Simulation summary

We ran HLE17 on LaYV₂O₈ [I4̄m2, No. 119] and found that its calculated energy band gap is 3.06 eV.
We ran hybrid DFT (HSE06) on Al₂B₃As₃Sb₂ [Imm2, No. 44] (external pressure of 16 GPa) and found that its V/N is 16.5 Å³/atom.
We ran MS-B86bl on CdBeSSe [P3m1, No. 156] and found that its effective mass of electrons is 0.24 mₑ.
We ran DFT-PBEsol on RhGe2 [Fm-3m] and found that its E_f is -0.35 eV per atom.
Experimentally, unstrained TeO3 (VF3-type rhombohedral (phase I, beta-TeO3), R-3c) has a band gap of 3.25 eV (powder). We ran RS-DDH on TeO3 [R-3c] (-1.5% uniaxial strain along [0001]) and found that its calculated energy band gap is 3.36 eV.
When Pt2AuAg3 [P4/mmm] (at 3 GPa) is calculated with hybrid DFT (HSE06), the V/N is 16.3 Å³/atom.
We ran DFT-PBEsol on BaPdZn₂ [R3̄m, No. 166] (biaxial ε_∥ = +1.2%, (0001) plane) and found that its average DOS within approximately ±0.2 eV of the Fermi level is 0.592 states/eV per atom, its ⟨v_F⟩ is 4.993 10⁵ m/s, its E(ε) − E(0) is 3.034 meV/atom and its mean biaxial stress (tension positive) is 1.762 GPa.
When Lu₂CN₂O₂ [P3̄m1, No. 164] is calculated with SevenNet-0 (machine-learned potential), the E_f is -2.30 eV per atom.
When LaAl₂B₂ [P3̄m1, No. 164] (at the lattice parameters of LaAl₂C₂) is calculated with DFT-PBEsol, the average DOS within approximately ±0.2 eV of the Fermi level is 0.412 states/eV per atom, the free-carrier plasma energy averaged over all directions is 4.644 eV, the in-plane Drude plasma frequency is 4.655 eV, the free-carrier plasma energy in the c direction is 4.621 eV, the product of resistivity and electron mean free path, averaged over directions is 12.98 10⁻¹⁶ Ω m² and the in-plane ρλ product is 12.67 10⁻¹⁶ Ω m².
We ran DFT (LDA) on LiAgAlGaS4 [I-4] and found that its effective mass of electrons is 0.27 mₑ.
We ran HISS on TaPd2Pt [P4/mmm] and found that its V/N is 15.2 Å³/atom.
We ran PET-OMat-S (machine-learned potential) on BaTa₂O₆ [P3̄1m, No. 162] (remark: without LO-TO splitting) and found that its highest Γ-point phonon frequency is 744 cm^-1.
We ran DFT-PBEsol on ScSi₂ [Cmcm, No. 63] and found that its calculated energy band gap is 0.00 eV.
When ZrAgSi [P6̄m2, No. 187] is calculated with PET-OMAD-S (machine-learned potential), the lowest zone-centre optic mode frequency (negative when imaginary) is 108.4 cm^-1.
We ran r2SCAN+D3(BJ) on hexagonal Sb2Te [P-3m1] (+1.5% biaxial strain in the (10-10) plane) and found that its average DOS within approximately ±0.2 eV of the Fermi level is 0.066 states/eV per atom, its E(ε) − E(0) is 2.282 meV/atom and its mean biaxial stress (tension positive) is 0.766 GPa.
When TaTiGe₂Si₂ [C2/m, No. 12] is calculated with DFT-PBEsol, the longitudinal sound velocity v_l (polycrystalline) is 6.087 km/s, the speed of sound (shear waves, polycrystal) is 3.658 km/s and the Debye temperature Θ_D from the average sound velocity is 488.1 K.
We ran DFT (LDA) on CsYS₂O₈ [P3̄m1, No. 164] and found that its V/N is 17.1 Å³/atom.
When TaTiMo₂ [C2/m, No. 12] is calculated with optB88-vdW, the V/N is 16.5 Å³/atom.
We ran DFT (r2SCAN) on WZrSi2 [P21/m] (on the lattice of WTiSi2) and found that its total EPC strength λ is 0.397 and its electron MFP at 300 K is 6.620 nm.
When Tl2CaGeS4 [I-42m] is calculated with hybrid DFT (HSE06), the calculated energy band gap is 1.70 eV.
When Ir10NiAg [I4/mmm] is calculated with hybrid DFT (HSE06), the E_f is 0.15 eV per atom.
When ordered ZrTaSi₀.₂₅Ge₀.₇₅ [I4mm, No. 107] is calculated with r2SCAN+rVV10, the average DOS within approximately ±0.4 eV of the Fermi level is 0.417 states/eV per atom.
When Ca₄PBiBrCl [P2/m, No. 10] is calculated with DSH, the calculated energy band gap is 1.66 eV.
We ran PBEsol+D3(BJ) on ordered HgS₀.₅Se₀.₂₅Te₀.₂₅ [P4̄m2, No. 115] (remark: doubtful: it includes the strain energy of another functional's geometry) and found that its E_f is -0.16 eV per atom.
When Al2CrN3 [C2/m] is calculated with DFT-PBEsol, the average nearest-neighbor distance at the 6-coordinate Al site is 2.030 Å.
When NiZn₂Al₆ [P6̄2m, No. 189] is calculated with DFT-PBEsol, the V/N is 15.0 Å³/atom.
We ran GFN1-xTB (tight binding) on β-Ga₂O₃ [C2/m, No. 12] (biaxial ε_∥ = -3%, (001) plane) and found that its E(ε) − E(0) is 16.34 meV/atom and its mean biaxial stress (tension positive) is -8.063 GPa.
When Mg2TiAl [P4/mmm] is calculated with AM05, the V/N is 18.2 Å³/atom.
When ZnSb2 [I4122] is calculated with DFT-PBEsol, the average DOS within approximately ±0.2 eV of the Fermi level is 0.097 states/eV per atom.
When TaV₂S₆ [R3̄, No. 148] is calculated with r2SCAN+rVV10 (remark: doubtful), the lowest zone-centre optic mode frequency (negative when imaginary) is -249.2 cm^-1.
When Cs₅CuO₂Te [P4/mmm, No. 123] is calculated with MACE-MPA-0 (machine-learned potential), the lowest zone-centre optic mode frequency (negative when imaginary) is 24.91 cm^-1.
When Pb₄O₂F₂IBr [Cmm2, No. 35] is calculated with HSEsol, the calculated energy band gap is 2.85 eV.